{"compound": "NbZr2O6", "space_group": "P-3m1, no. 164", "method": "WC", "remark": "doubtful: the average over energy may be far from the value at the Fermi level itself, and can even change the other way", "DOS near EF (about ±0.2 eV) [states/eV per atom]": 0.717}
{"compound": "Li2Ga", "space_group": "P-62m, no. 189", "method": "rSCAN", "remark": "doubtful", "DOS near EF (about ±0.2 eV) [states/eV per atom]": 0.285}
{"compound": "Cs2CuF6", "space_group": "Fm-3m, no. 225", "system": "under biaxial strain of -3% in the (001) plane", "method": "rSCAN", "largest local spin magnetic moment μ_spin [μB]": 0.521}
{"compound": "MnBr2", "system": "two-dimensional structure, in-plane εxx = εyy = +1%", "method": "DFT (PBEsol)", "computed Eg [eV]": 1.37}
{"compound": "V3B4", "space_group": "Immm, no. 71", "system": "under biaxial strain of -2% in the (010) plane", "method": "r2SCAN meta-GGA", "distance from boron to the furthest atom in its first coordination sphere [Å]": 1.726, "lattice strain Δd/d0 of the (010) planes [%]": 1.181}
{"compound": "Bi2FeAlO6", "space_group": "R3, no. 146", "system": "uniaxial strain ε = +2.25% along [0001]", "method": "DFT (PBEsol)", "remark": "not the ground state", "average lateral strain [%]": -0.318}
{"compound": "ordered GaAs0.8Sb0.2", "space_group": "R3m, no. 160", "system": "under biaxial strain of -3% in the (10-10) plane", "method": "GFN1-xTB (tight binding)", "cell volume per atom [A^3/atom]": 24.2}
{"compound": "GeSiO4", "space_group": "P321", "method": "DFT (PBEsol)", "remark": "doubtful", "c-axis lattice parameter [Å]": 8.910, "mean nearest-neighbor separation [Å]": 1.665}
{"compound": "Ge3SiC2", "space_group": "P3m1", "system": "at 1 GPa", "method": "r2SCAN+rVV10", "cell volume per atom [A^3/atom]": 15.1}
{"compound": "ordered Ge0.4Si0.6", "space_group": "Imm2, no. 44", "method": "HSE06 hybrid DFT", "computed Eg [eV]": 0.96}
{"compound": "MoCoSi", "space_group": "F-43m, no. 216", "method": "DFT (PBE)", "magnetic moment [μB per atom]": 0.23}
{"compound": "Os", "space_group": "P63/mmc", "system": "+2.25% biaxial strain in the (0001) plane", "method": "PET-OMat-S (machine-learned potential)", "minimum optical phonon frequency ω_min at the Γ point (imaginary modes negative) [1/cm]": 159.3}
{"compound": "TaTi2SnSe8", "space_group": "P2/m, no. 10", "system": "at a pressure of 2 GPa", "method": "r2SCAN+D3(BJ)", "lattice parameter a [Å]": 6.395, "unit cell dimension b [Å]": 3.564, "c-axis lattice parameter [Å]": 11.75, "volumetric mass density [g/cm³]": 6.369, "mean nearest-neighbor separation [Å]": 2.571, "minimum first-shell coordination distance d_min of Ta [Å]": 2.563}
{"compound": "Ni3GeSi2", "space_group": "Pmm2, no. 25", "system": "under biaxial strain of +2% in the (001) plane", "method": "DFT (PBEsol)", "DOS near EF (about ±0.4 eV) [states/eV per atom]": 0.313}
{"compound": "YTe", "space_group": "P63/mmc, no. 194", "method": "revPBE", "DOS near EF (about ±0.2 eV) [states/eV per atom]": 0.764, "mean carrier speed at the Fermi energy [10⁵ m/s]": 3.877, "total-energy difference E − E_P-6m2 [meV/atom]": -32.70}
{"compound": "SrMg2Bi2", "space_group": "P-3m1, no. 164", "system": "uniaxial strain ε = -2.4% along [11-20]", "method": "DFT-LDA", "E(ε) − E(0) [meV/atom]": 3.584, "σ_uniaxial (tensile > 0) [GPa]": -1.571}
{"compound": "Pb2SiSe4", "space_group": "P21/c, no. 14", "method": "DFT (PBEsol)", "cell volume per atom [A^3/atom]": 27.9, "experiment": "volume 27.97 Å³/atom (diffraction)"}
{"compound": "Zn4Ga2O7", "space_group": "P63/mmc, no. 194", "system": "uniaxial strain ε = +1.5% along [11-20]", "method": "DFT (PBEsol)", "lattice parameter a [Å]": 3.191, "c-axis lattice parameter [Å]": 32.85, "volumetric mass density [g/cm³]": 5.812, "mean nearest-neighbor separation [Å]": 1.957, "minimum first-shell coordination distance d_min of Ga [Å]": 1.852, "distance from gallium to the furthest atom in its first coordination sphere [Å]": 2.095}
{"compound": "rhombohedral CsGeBr3", "space_group": "R3m", "system": "+1.5% shear strain between [0001] and [11-20]", "method": "rev-vdW-DF2", "computed Eg [eV]": 0.60}
{"compound": "GeC", "space_group": "P3m1, no. 156", "system": "under biaxial strain of -1.5% in the (0001) plane", "method": "r2SCAN meta-GGA", "directional harmonic mean hole mass ⟨1/mh*⟩⁻¹ [m_0]": 0.443, "E(ε) − E(0) [meV/atom]": 8.838, "mean in-plane stress (negative in compression) [GPa]": -8.172}
{"compound": "Sn4Ge2Se3Te3", "space_group": "P3m1", "system": "+2.25% shear strain between [0001] and [11-20]", "method": "HSEsol", "remark": "doubtful: the gap is so narrow that the bands may be crossed or inverted", "computed Eg [eV]": 0.11}
{"compound": "hexagonal Y2O3", "space_group": "P-3m1, no. 164", "method": "DFT (PBEsol)", "cell volume per atom [A^3/atom]": 13.3, "experiment": "Y2O3 (Ia-3): volume 15.07 Å³/atom (298 K, diffraction)"}
{"compound": "ordered InP0.5As0.5", "space_group": "P-4m2, no. 115", "system": "under biaxial strain of +0.75% in the (001) plane", "method": "DFT (PBEsol)", "lattice parameter a [Å]": 4.255, "c-axis lattice parameter [Å]": 5.919, "volumetric mass density [g/cm³]": 5.199, "mean nearest-neighbor separation [Å]": 2.578, "minimum first-shell coordination distance d_min of P [Å]": 2.564, "distance from phosphorus to the furthest atom in its first coordination sphere [Å]": 2.564}
{"compound": "NbTi2MoN4", "space_group": "P4/mmm, no. 123", "system": "at a pressure of 8 GPa", "method": "DFT (PBEsol)", "DOS near EF (about ±0.2 eV) [states/eV per atom]": 0.515}
{"compound": "As2OTe2", "space_group": "P4/nmm", "system": "at 2 GPa", "method": "PBE+D3(BJ)", "lattice parameter a [Å]": 3.845, "c-axis lattice parameter [Å]": 14.35, "volumetric mass density [g/cm³]": 6.592, "mean nearest-neighbor separation [Å]": 2.475, "minimum first-shell coordination distance d_min of O [Å]": 2.205, "distance from oxygen to the furthest atom in its first coordination sphere [Å]": 2.205}
{"compound": "Pb2ZrSnO6", "space_group": "Fm-3m, no. 225", "system": "at a pressure of 2.5 GPa", "method": "AM05", "cell volume per atom [A^3/atom]": 13.6}
{"compound": "Cs4HgCdTe2", "space_group": "R-3m", "system": "+2% biaxial strain in the (0001) plane", "method": "DFT (PBE)", "lattice strain Δd/d0 of the (0001) planes [%]": -0.857}
{"compound": "NaGa4", "space_group": "I4/mmm, no. 139", "system": "uniaxial strain ε = -0.5% along [001]", "method": "DFT (PBEsol)", "average lateral strain [%]": 0.119}
{"compound": "Li2CdZnF6", "space_group": "R3, no. 146", "system": "under biaxial strain of -1% in the (11-20) plane", "method": "vdW-DF2", "CBM effective mass [m_0]": 0.52}
{"compound": "CHfSiO6", "space_group": "P1", "system": "+3% biaxial strain in the (100) plane", "method": "PET-OMat-S+D3(BJ) (machine-learned potential)", "E(ε) − E(0) [meV/atom]": 15.34, "mean in-plane stress (negative in compression) [GPa]": 6.377}
{"compound": "BaSc2HfO6", "space_group": "P4/mmm", "method": "r2SCAN+rVV10", "remark": "doubtful: it includes the strain energy of another functional's geometry", "heat of formation [eV/atom]": -3.22}
{"compound": "Cd4SSeTe2", "space_group": "Pm", "system": "+1.2% biaxial strain in the (001) plane", "method": "Stillinger-Weber (force field)", "cell volume per atom [A^3/atom]": 30.4}